Computed values

TaSiC2 (P3m1) by DFT-PBE → formation energy from the elements -0.05 eV per atom
BiCl3, isolated sheet, ε_biax = +1.2% in plane by PBEsol+D3 → electron affinity 4.32 eV
SiGe5 (I-4m2), under an applied pressure of 4.5 GPa by GFN1-xTB (tight binding) → volume per atom 22.7 A^3/atom
K3TaNb2O9 (Cmmm) by DFT-PBE → computed band gap 1.74 eV
Mn2AlAs3 (P-6m2) by DFT-PBEsol → average DOS within approximately ±0.2 eV of the Fermi level 0.665 states/eV per atom, highest spin moment of any atom 2.879 μ_B
AuCuHgI4 (P222) by DFT-PBEsol → electron effective mass m* 0.15 m_0
HfGe4SiN8 (C2/m), -1.5% uniaxial strain parallel to [001] by DFT-PBEsol → unit cell dimension a 10.23 Å, lattice parameter b 5.876 Å, c-axis lattice parameter 5.821 Å, crystallographic density Dx 7.038 g cm⁻³, mean distance to the closest neighbouring atom 1.923 Å, minimum first-shell distance around N 1.857 Å
CuO (P6_3mc) by TPSS → volume per atom 11.4 A^3/atom; vs observed: CuO (C2/c): volume = 9.85 Å³/atom (diffraction)
Li3Ag3Cl5Br (P3m1) by HSE06@PBE → computed direct band gap 2.850 eV
MnFeTe2, isolated sheet by DFT-HSE06 → computed band gap 0.00 eV
HfTiO4 (P4/nbm), -2.4% (001) biaxial strain, out-of-plane dimension fixed by DFT-PBEsol → computed direct band gap 3.066 eV
alpha-LiIO3, -2% biaxial strain parallel to (0001) by DFT-PBE → strain component in the direction normal to (0001) 0.432 %
GeO2 (I-4m2), +2% biaxial strain parallel to (100) by DFT-PBE → strain energy 1.667 meV per atom, avg. in-plane stress (+ = tension) 0.897 GPa
ScAl5N6 (R3) by DFT-PBE → total (electronic + ionic) dielectric constant 10.1
SiGe (P-3m1) by DFT-PBEsol → C44 43.18 GPa
PbSiGe2 (R3m), -2% uniaxial strain parallel to [1-100] by LAK → computed band gap 0.00 eV